First-principles data

With PBEsol, we obtain for Ti2Ru3Sb2 in #160 a CBM effective mass of 0.66 m_e.
Calculations on 4H-Ag in #194 (under biaxial strain of +1% in the (0001) plane) with optB88-vdW yield an electronic DOS in a window of about ±0.2 eV centered on the Fermi energy of 0.275 states/eV per atom, an average vF of 13.87 10⁵ m/s and an avg. in-plane stress (+ = tension) of 1.996 GPa.
Calculations on In2PSb in R3m with HSE06 (remark: doubtful: it includes the strain energy of another functional's geometry) yield a formation energy from the elements of -0.22 eV atom⁻¹.
Calculations on Hg5S2Se2Te in Imm2 with PBEsol yield a Voigt–Reuss–Hill shear modulus of 13.65 GPa, an E_VRH of 37.68 GPa, a Poisson's ratio (Hill) of 0.380, a longitudinal wave velocity of the polycrystalline aggregate of 2.988 km/s, a S-wave velocity of the polycrystalline material of 1.315 km/s and a θD from the mean sound velocity of 144.8 K.
With PET-MAD-S 1.6 (machine-learned potential), we obtain for In3Al2Sb2As3 in #160 (uniaxial [1-100] strain of +2%) an atomic volume of 28.9 Å³/atom.
With rev-vdW-DF2, we obtain for RbNa2BN2 in #139 a lowest zone-center optical phonon frequency (negative if imaginary) of 80.98 1/cm.
With LAK, we obtain for Sn4RuP4 in P1 (remark: doubtful) a directional harmonic mean hole mass ⟨1/mh*⟩⁻¹ of 1.213 m_e.
With PET-OMat-S (machine-learned potential), we obtain for Sc2NiZnSi2 in #25 a lowest zone-center optical phonon frequency (negative if imaginary) of 112.6 1/cm.
With PET-OMat-S (machine-learned potential), we obtain for PbZn3S4 in P-43m an atomic volume of 23.8 Å³/atom.
Calculations on CuBC4N4 in P-43m with PET-OMAD-S (machine-learned potential) yield a formation energy from the elements of 0.24 eV atom⁻¹.
With QSGW, we obtain for SnGe4Si in #44 (under an applied pressure of 3 GPa) a calculated direct band gap of 0.868 eV.
With HSE06, we obtain for Ca3PF3 in #11 (remark: without LO-TO splitting) a highest optical phonon frequency at Γ of 471 1/cm.
Calculations on Cu2Ga2Se3S in #5 (under an applied pressure of 4 GPa) with HISS yield a calculated direct band gap of 2.395 eV. Experiment gives CuGaS0.5Se1.5 (alloy, I-42d) at ambient pressure a band gap of 1.87 eV (experimental value quoted from Samanta).
Calculations on HfTiSi in #129 (under uniaxial strain of +2.4% in the [110] direction, other dimensions fixed) with MACE-MPA-0 (machine-learned potential) yield a lowest zone-center optical phonon frequency (negative if imaginary) of 88.25 1/cm.
Calculations on AlBNAs in Amm2 with AK13 (remark: doubtful) yield a directional harmonic mean hole mass ⟨1/mh*⟩⁻¹ of 0.407 m_e.
Calculations on ordered Sn0.5Si0.5O2 in #20 with r2SCAN yield a lowest zone-center optical phonon frequency (negative if imaginary) of 60.86 1/cm.
With r2SCAN, we obtain for LiMgAs in F-43m an a of 6.157 Å, a theoretical density of 3.021 g/cm3, an avg. NN distance rNN of 2.666 Å and an average distance from Mg to its 4 nearest neighbors of 2.666 Å. Experiment gives it a = 6.21 Å.
Calculations on TeF6 in #229 (under an applied pressure of 8 GPa) with CHGNet 0.3.0+D3(BJ) (machine-learned potential) yield an atomic volume of 13.9 Å³/atom.
Calculations on W2AuPd3 in #25 (uniaxial [001] strain of +1.6%) with r2SCAN (remark: without LO-TO splitting) yield a highest optical phonon frequency at Γ of 211 1/cm.
With r2SCAN, we obtain for SiC2N4 in #224 (under an applied pressure of 2 GPa) a lowest zone-center optical phonon frequency (negative if imaginary) of -123.3 1/cm, a direction-averaged optical dielectric constant of 2.479, a n∞ (orientational average) of 1.575 and a linear birefringence (e-ray index minus o-ray index) of 0.000.
Calculations on CsInW2O8 in #164 with HSE06 yield a calculated Eg of 6.40 eV.
Calculations on WMoRu2 in Cmmm with HSE06 (remark: doubtful: it includes the strain energy of another functional's geometry) yield a formation energy from the elements of 0.09 eV atom⁻¹.
Calculations on LiSr2NS in #123 with LDA (remark: without LO-TO splitting) yield a highest optical phonon frequency at Γ of 642 1/cm.
With PBEsol, we obtain for Be2Zn2STe3 in #115 a compression modulus of 61 GPa.